Calculated properties

[r²SCAN] AcCoNi2 intermetallic in No. 166: net magnetization = 0.00 μB per atom
[r2SCAN+rVV10] Zn3Sb2As4 in Fd-3m: volume per atom = 21.1 A^3/atom
[r2SCAN+rVV10] sodium cadmium telluride (Na2CdTe2) in No. 72, (010)-oriented surface: surface energy per unit area = 0.28 J m-2
[r²SCAN] Al4As4CaS in No. 38: net magnetization = 0.00 μB per atom
[HSE06] F2OSi in No. 40: calculated energy gap = 8.57 eV
[HSE06] AsLi5O in No. 40: calculated energy gap = 2.28 eV
[HSE06] ordered Li3Se0.5S1.5 in No. 148: calculated energy gap = 3.26 eV
[a learned potential, on a structure that the potential relaxed and DFT didn't] Sc3Ga2 intermetallic in No. 71: volume after relaxation with a machine-learning interatomic potential instead of DFT = 20.56 A^3/atom, MLFF formation energy E_form of the MLFF-optimised structure without DFT re-optimisation = -0.517 eV per atom, machine-learned force field energy above the hull of competing phases (MLFF-optimised geometry, not optimised by DFT) = 90 meV/atom; vs experiment: Sc3Ga2 (I4/mcm): volume = 20.35 Å³/atom (diffraction)
[r²SCAN] cesium tungsten sulfide (Cs4WS5) in No. 198: enthalpy of formation = -1.16 eV per atom
[r²SCAN] iron monoaluminide (FeAl) in No. 11, (102)-oriented surface: surface energy per unit area = 1.81 J m-2
[r²SCAN] Ge2N4Ti in No. 74: net magnetization = 0.00 μB per atom
[r2SCAN+rVV10] lanthanum palladium sulfide (La2PdS5) in No. 14: net magnetization = 0.00 μB per atom
[r2SCAN+U] nickel iron oxide (Ni6FeO7) in No. 38: largest local moment = 3.35 μ_B, saturation magnetisation μ_0M_s = 0.00 T, magnetic energy difference ΔE = E_other − E_FM (lowest-energy other order) = -100.6 meV per magnetic atom
[r²SCAN] Fe5Pt2 intermetallic in No. 166: rigidity modulus = 67 GPa, Young's modulus of elasticity = 181 GPa
[r²SCAN] B3NO6 in P1: enthalpy of formation = -1.88 eV per atom
[r2SCAN+U] BiMnO6Te in No. 14: net magnetization = 0.00 μB per atom
[r2SCAN+rVV10] gold aluminum phosphide (Au6AlP3) in No. 115: volume per atom = 20.0 A^3/atom
[HSE06] silver tungsten oxide (Ag4WO5) in No. 63: calculated minimum direct band gap = 2.13 eV, calculated band gap with SOC = 2.10 eV, volumetric mass density = 5.44 g cm⁻³, energy above the lowest-energy combination of other phases = 82 meV/atom
[r2SCAN+U] nickel aluminum oxide (NiAl2O5) in No. 2: enthalpy of formation = -2.35 eV per atom
[r²SCAN] calcium niobium oxide (Ca3NbO6) in No. 148 (remark: the magnetic order is undecided): net magnetization = 0.10 μB per atom
[r2SCAN+rVV10] niobium tungsten sulfide (NbWS4) in No. 6: enthalpy of formation = -1.06 eV per atom
[r2SCAN+rVV10] yttrium rhodium germanide (YRhGe) in No. 62: volumetric mass density = 7.91 g cm⁻³, energy above the lowest-energy combination of other phases = -33 meV/atom, cohesion energy = 5.80 eV per atom, total density of states (TDOS) at E_F = 0.39 per eV per atom
[r²SCAN] zincblende copper(I) chloride: rigidity modulus = 9 GPa, Young's modulus of elasticity = 27 GPa; vs experiment: shear modulus = 8.78 GPa (zincblende, Hill average from single-crystal stiffnesses, ultrasonic pulse), Young's modulus = 24.8 GPa
[r²SCAN] IrLi2Se5Te in No. 4: enthalpy of formation = -0.56 eV per atom